According to optB88-vdW+U, NaMoO₂ (R3̄m, #166) has a density of states within about 0.2 eV of the Fermi level of 0.284 states/eV per atom and a mean Fermi velocity of 6.115 10⁵ m/s. According to optB88-vdW, Li5TaO5 (C2/m) (+1.6% uniaxial strain along [100]) (remark: doubtful) has a hole mass (harmonic mean over directions) of 1.911 m_e. At the PBE level, Pb₂HfRuO₆ (P4/mmm, #123) (remark: doubtful) shows a density of states within about 0.2 eV of the Fermi level of 0.317 states/eV per atom, a spin polarisation near the Fermi level of -27.44 % and a largest spin moment on one atom of 1.231 μB. According to HSE06@PBE, W4S7Se (P3m1) (-0.5% biaxial strain in the (0001) plane) has a calculated band gap of 1.2 eV. At the r2SCAN+D3(BJ) level, B₃N₂P (Amm2, #38) shows a mean electron mass of 0.27 electron masses. According to HSE06@PBE, RbLiTa2O6 (R32) has a calculated band gap of 4.1 eV. According to PBE, VCr₂O₆ (P4̄2₁m, #113) has a net moment of 0.6 μB per atom. At the r2SCAN level, a sheet of Sb₂SeTe₂ (in-plane εxx = εyy = +2.4%) (remark: without LO-TO splitting) shows a top optical phonon of 176 cm⁻¹. According to PBE+U, Na₄V₇NiO₁₆ (Pm, #6) has a lattice constant a of 9.117 Å, a lattice constant b of 3.024 Å, a lattice constant c of 10.79 Å and a β of the conventional cell of 90.40 °. In the lab, GeS (Pnma) shows a volume of 20.54 Å³/atom (diffraction). At the LDA level, rock-salt germanium monosulfide shows a volume of 19 Å³ per atom. According to r2SCAN+rVV10, Ti₃Si₃C₅ (Cm, #8) has a density of states within about 0.4 eV of the Fermi level of 0.220 states/eV per atom. At the LAK level, Co₂RuSi (Fm3̄m, #225) (remark: doubtful) shows a volume of 13 Å³ per atom. According to rev-vdW-DF2, TiNiP2S6 (C2) (remark: doubtful) has a hole mass (harmonic mean over directions) of 1.414 m_e. At the PBE level, Hf5NbN6 (C2/m) (+1.5% biaxial strain in the (001) plane, other dimensions held) shows a mean distance to the nearest neighbour of 2.255 Å, a shortest distance from Nb to its first shell of neighbours of 2.309 Å and a longest distance from Nb to its first shell of neighbours of 2.355 Å. According to r2SCAN, ordered Ga₀.₅Al₀.₅As (Cm, #8) has a volume of 23 Å³ per atom. At the SevenNet-l3i5 (machine-learned potential) level, CuIn₅Se₈ (F4̄3m, #216) shows a volume of 26 Å³ per atom. According to PBEsol, TaSiC₂ (P6₃mc, #186) (under uniaxial strain of -0.75% in the [11̄00] direction) has a lattice constant a of 3.174 Å, a lattice constant c of 11.06 Å, a density of 7.981 g/cm³, a mean distance to the nearest neighbour of 1.950 Å, a shortest distance from Ta to its first shell of neighbours of 2.037 Å and a longest distance from Ta to its first shell of neighbours of 2.155 Å. At the WC level, ordered In₀.₅Ga₀.₅Sb (P3m1, #156) ((0001) plane strained biaxially by -1%) shows an energy relative to the unstrained cell of 1.937 meV/atom and a mean in-plane stress, positive in tension of -1.013 GPa. According to PBE0, Ca₂AlTaO₆ (P4/mmm, #123) has a calculated band gap of 3.8 eV. At the WC level, AgIn₂Ge₂ (I4₁/amd, #141) shows a volume of 23 Å³ per atom. According to PBEsol, HfTa₂C₃ (C2/m, #12) (under uniaxial strain of -3% in the [010] direction) has a calculated band gap of 0.0 eV. According to MACE-MPA-0 (machine-learned potential), ZrTaC₂ (R3̄m, #166) (under uniaxial strain of -2% in the [0001] direction) has a volume of 12 Å³ per atom. At the HSE06@PBE level, Rb2PtC2 (P-3m1) shows a calculated band gap of 1.8 eV. At the PBEsol level, Ge₇C (Amm2, #38) shows an energy of formation of 0.3 eV per atom.